Computed values

## WNi2Al intermetallic in Fm-3m, #225, 16 GPa
DFT (PBEsol) results
density of states within about 0.2 eV of the Fermi level: 0.607 states/eV per atom

## ordered NbNiGe0.5Si1.5 in Pm, #6
WC results
calculated band gap: 0.00 eV

## cesium manganese tin telluride Cs2MnSnTe4 in Fddd, #70, uniaxial [010] strain of +3.6%, laterally clamped
BLYP results
net magnetic moment: 0.62 μB/atom

## hafnium nickel silicide Hf3NiSi4 in Pm, #6, (010) plane strained biaxially by +0.75%
DFT (PBEsol) results
density of states within about 0.2 eV of the Fermi level: 0.473 states/eV per atom
energy relative to the unstrained cell: 1.126 meV/atom
mean in-plane stress, positive in tension: 1.427 GPa

## Ta3CN2 in Amm2, #38, (010) plane strained biaxially by +1.5%
MS2 results
remark: doubtful: the average over energy may be far from the value at the Fermi level itself, and can even change the other way
density of states within about 0.2 eV of the Fermi level: 0.217 states/eV per atom

## beta-tridymite silica in P63/mmc, #194, +2.4% uniaxial deformation along [11-20]
LAK results
mean electron effective mass: 0.60 m_e
expt.: SiO2 (amorphous): electron mass 0.5 m_e (film, tunnelling effective mass, thermally grown thin oxide, Fowler-Nordheim tunnelling)

## CuAlO2 in P4mm
r2SCAN meta-GGA results
density of states within about 0.2 eV of the Fermi level: 0.211 states/eV per atom
mean Fermi velocity: 1.664 10⁵ m/s

## cadmium tin copper oxide CdSnCuO3 in Pmm2, #25
MACE-MPA-0 (machine-learned potential) results
volume: 18.4 Å³/atom

## ordered K0.5Li0.5TaO3 in Pmm2, #25
DFT (PBE) results
mean electron effective mass: 0.48 m_e

## ordered Hf0.2Ti0.8S0.6Se1.4 in P3m1, #156, (0001) plane strained biaxially by -1.2%
r2SCAN+D3(BJ) results
lattice constant a: 3.503 Å
lattice constant c: 30.02 Å
density: 5.304 g/cm³
mean distance to the nearest neighbour: 2.509 Å
shortest distance from Ti to its first shell of neighbours: 2.415 Å
longest distance from Ti to its first shell of neighbours: 2.563 Å

## Ta2NbCN2 in Pm, #6, (100) plane strained biaxially by +1.5%
PET-OMat-S (machine-learned potential) results
volume: 12.1 Å³/atom

## ordered Hf0.5Ti0.5N in P-6m2, #187
DFT-LDA results
remark: doubtful
mean Fermi velocity: 4.206 10⁵ m/s

## nickel cobalt silicide NiCo2Si6 in P-3m1, #164
r2SCAN meta-GGA results
density: 5.058 g/cm³
mean distance to the nearest neighbour: 2.283 Å
lattice constant a: 3.770 Å
lattice constant c: 9.204 Å
mean distance from the Ni site to its 8 nearest neighbours: 2.327 Å

## h-scandium nitride in P63/mmc, #194
MACE-MPA-0 (machine-learned potential) results
volume: 13.4 Å³/atom
expt.: ScN (Fm-3m): volume 10.94 Å³/atom (diffraction)

## VNi3GeSi3 in Pm, #6
DFT (PBE) results
volume: 12.9 Å³/atom

## Ca4SnPbO8 in P2/m
r2SCAN meta-GGA results
shortest distance from O to its first shell of neighbours: 2.028 Å
longest distance from O to its first shell of neighbours: 2.536 Å

## ordered Ta0.5Nb0.5As0.25P0.75 in C2, #5, -2% uniaxial deformation along [100]
PET-OMat-S (machine-learned potential) results
volume: 16.3 Å³/atom

## ordered Sn0.0625Ge0.3125Si0.625 in P1, #1
HSE06@PBE results
calculated smallest direct gap: 1.092 eV

## lead hafnium tin oxide Pb2HfSnO6 in Fm-3m, #225
DFT (PBE) results
volume: 14.1 Å³/atom

## NbMoCSi in R3m, #160
PET-MAD-S 1.6 (machine-learned potential) results
formation energy: -0.31 eV/atom

## magnesium zinc oxide Mg4Zn3O7 in Cm, #8, +3% uniaxial deformation along [001]
DFT (PBEsol) results
longest distance from Mg to its first shell of neighbours: 2.133 Å
mean transverse strain: -0.618 %

## ordered Al0.75Ga0.25Bi in P-43m, #215
r2SCAN meta-GGA results
calculated band gap: 0.00 eV

## TaCoW2 in F-43m, +2% biaxial strain in the (001) plane
SevenNet-0 (machine-learned potential) results
remark: not the ground state
energy relative to the unstrained cell: 5.476 meV/atom
mean in-plane stress, positive in tension: 2.824 GPa

## ordered W0.5Mo0.5Se2 in P-6m2, #187, (0001) plane strained biaxially by +0.8%
PBE+D3(BJ) results
remark: without LO-TO splitting
highest zone-center phonon frequency: 346 cm-1

## cadmium tin selenide CdSnSe2 in P-6m2, #187
revTPSS results
density of states within about 0.2 eV of the Fermi level: 0.227 states/eV per atom

## Nb2CSb MAX phase
MACE-MPA-0 (machine-learned potential) results
volume: 16.1 Å³/atom

## ordered Sc0.5Al1.5BN3 in Cm, #8
r2SCAN meta-GGA results
volume: 10.2 Å³/atom

## barium strontium titanium oxide Ba2SrTi3O9 in P4mm, #99, (100) plane strained biaxially by -1.5%
DFT (PBEsol) results
energy relative to the unstrained cell: 5.097 meV/atom
mean in-plane stress, positive in tension: -4.459 GPa

## ordered Y2Ga0.5Al0.5Sb3 in Pm, #6
PET-OMat-S (machine-learned potential) results
formation energy: -0.56 eV/atom

## ordered RuGe0.5Si0.5 in Pmn21, #31
MACE-MPA-0 (machine-learned potential) results
volume: 14.4 Å³/atom

## TaSiC2 in Pm, -2% biaxial strain in the (001) plane
DFT-LDA results
longest distance from Si to its first shell of neighbours: 1.931 Å
strain normal to the (001) plane: 1.605 %

## In3AlN3Sb in Pm, #6
DFT (PBEsol) results
mean distance from the Sb site to its 4 nearest neighbours: 2.887 Å